Formula  Symmetry  Method  Computed direct gap Eg,dir [eV]  experiment
AgCd2GaS4  Pmn21  LDA  0.867  band gap = 2.15 eV (300 K)